Hf2CoNi3Si4 (space group P-4m2) by r²SCAN -> elastic stiffness constant C$_{13}$ 149.3 GPa, elastic stiffness constant C$_{33}$ 314.6 GPa, elastic stiffness constant C$_{44}$ 107.6 GPa, largest local magnetic moment (spin contribution) 0.893 μ_B, Poisson's ratio (Voigt–Reuss–Hill average) 0.287
MgNiO$_3$ (space group R-3) by HISS -> computed band gap 3.78 eV
BaScTe$_3$ (space group C2/m) by HSE06 -> conduction-band effective mass 0.52 mₑ
TaNbWMo (space group F-43m) by PET-MAD-S 1.6 (machine-learned potential) -> cell volume per atom 16.9 A^3/atom
Ca$_2$La$_3$Sn$_3$ (space group P6$_3$/mcm), neutral H at an interstitial site, 32-atom cell by r²SCAN -> D(E) averaged from about 0.4 eV below to about 0.4 eV above E$_F$ 0.391 states/eV per atom
U$_2$N$_2$Te (space group I4/mmm), (101)-oriented surface, 11.0 Å film by r²SCAN -> specific surface energy 1.03 J m-2
GeSb$_4$Se$_7$ (space group P-3m1), I-for-Se substitution (site 1 of 4), 1 in 21 by HLE17 -> computed largest gap near E$_F$ 0.473 eV, computed occupied-unoccupied gap 0.000 eV
In$_2$Al$_2$PAs$_3$ (space group P-4m2), Ge-for-P substitution, 1 in 4 by r2SCAN+D3(BJ)-ATM (remark: doubtful) -> net μ$_{spin}$ per cell 0.333 μ_B, largest local magnetic moment (spin contribution) 0.083 μ_B
Fe$_8$Si$_7$Ge (space group R3) by PBEsol -> bulk modulus 233 GPa
ScZnGaAl (space group Pmmm) by r²SCAN -> lattice parameter along the a axis 4.001 Å, b lattice parameter 4.043 Å, unit cell dimension c 4.095 Å
Sr$_2$CaO$_3$ (space group P-3m1), Ba-for-Sr substitution, 1 in 8 by MS-PBEl (remark: doubtful: it includes the strain energy of another functional's geometry) -> substitution energy E$_{sub}$ 0.63 eV
Ag$_9$In$_2$Bi (space group P4/mmm), neutral C at an interstitial site, 24-atom cell, from the pure elements by r2SCAN+D4 -> defect formation enthalpy ΔH$_f$ 3.81 eV
InNiSn (space group F-43m), Cu substituting for Ni, 1 in 8 by rMGGAC -> D(E) averaged from about 0.4 eV below to about 0.4 eV above E$_F$ 0.333 states/eV per atom
Hf6FeSe2 (space group P31m) by HSE06 -> D(E) averaged from about 0.4 eV below to about 0.4 eV above E$_F$ 0.426 states/eV per atom
Mn$_8$Os$_2$SiGe (space group C2/m) by SevenNet-0 (machine-learned potential) -> Voigt–Reuss–Hill shear modulus 59.69 GPa, E$_{Hill}$ 165.5 GPa, frequency of the highest optical mode at Γ in the computed cell 306.9 cm⁻¹, Poisson's ratio (Voigt–Reuss–Hill average) 0.386, isotropic aggregate V$_P$ 5.479 km s⁻¹, transverse wave speed c$_T$ in a polycrystalline solid 2.358 km s⁻¹
Ti$_3$Ga (space group Pm-3m), (111)-oriented surface, 9.2 Å film by r2SCAN+SOC -> vacuum work function 4.29 eV
CaNiSi2, (11-20) film, about 8 Å thick (on the ordered crystal's own axes) by SG4 -> D(E) averaged from about 0.2 eV below to about 0.2 eV above E$_F$ 0.419 states/eV per atom
beta-TaNO (space group P2$_1$/c), (110)-oriented surface, 7.0 Å film by HSE12 -> computed lowest direct band-gap energy E$_{dir}$ 3.414 eV; vs measured: bulk TaNO (P21/c): smallest direct gap = 2.67 eV (powder, optical)
InAl$_4$AsSbP$_3$ (space group Cm) by PBEsol (remark: doubtful) -> conduction-band effective mass 0.34 mₑ
BaNiCu$_2$ (space group R3m) by PBEsol -> D(E) averaged from about 0.4 eV below to about 0.4 eV above E$_F$ 0.583 states/eV per atom
AgAuCu$_{12}$Ga$_2$ (space group Imm2) by PBEsol -> formation energy -0.05 eV/atom
Zr$_4$Zn$_3$Al (space group P4/mmm) by r²SCAN -> D(E) averaged from about 0.2 eV below to about 0.2 eV above E$_F$ 0.628 states/eV per atom
Y6RuSb2 (space group P-62m) by PET-MAD-S 1.6 (machine-learned potential) (remark: without LO-TO splitting) -> ω$_{max}$(Γ) 184 cm⁻¹
TaP (space group I41md), Mo substituting for Ta, 1 in 18 by HSE06 (remark: doubtful: it includes the strain energy of another functional's geometry) -> substitution energy E$_{sub}$ 1.01 eV
Ti2TaP (space group Cmcm) by MACE-MPA-0 (machine-learned potential) -> Voigt–Reuss–Hill shear modulus 73.67 GPa, E$_{Hill}$ 194.9 GPa, Poisson's ratio (Voigt–Reuss–Hill average) 0.323, isotropic aggregate V$_P$ 5.828 km s⁻¹, transverse wave speed c$_T$ in a polycrystalline solid 2.982 km s⁻¹, elastic-constant Debye temperature T$_D$ 399.6 K
MgYAl (space group P31m), Ga-for-Al substitution (next to 3 Mg and 6 Y), 1 in 9 by revTPSS -> D(E) averaged from about 0.4 eV below to about 0.4 eV above E$_F$ 0.384 states/eV per atom
Pt6AuCu5 (space group Immm) by PBEsol -> bulk modulus 226 GPa
AlB$_3$As$_4$ (space group R3m), Si-for-As substitution (site 4 of 4), 1 in 16 by r2SCAN+D4 -> substitution energy E$_{sub}$ 0.40 eV
Y$_4$SnPTe$_2$ (space group P2/m), neutral P-on-Te antisite defect (site 2 of 2), 32-atom cell, from the pure elements by r2SCAN+SOC (remark: doubtful: it includes the strain energy of another functional's geometry) -> defect formation enthalpy ΔH$_f$ -0.24 eV
CaCuSb (space group P6$_3$/mmc) by LDA -> D(E) averaged from about 0.4 eV below to about 0.4 eV above E$_F$ 0.166 states/eV per atom
FrCu$_3$S$_2$ (space group P-3m1), neutral Li at an interstitial site, 36-atom cell, from the pure elements by PBEsol -> defect formation enthalpy ΔH$_f$ 0.31 eV
Ag$_4$CdGe$_2$S$_7$ (space group Cc) by rev-vdW-DF2 (remark: doubtful: it includes the strain energy of another functional's geometry) -> formation energy -0.34 eV/atom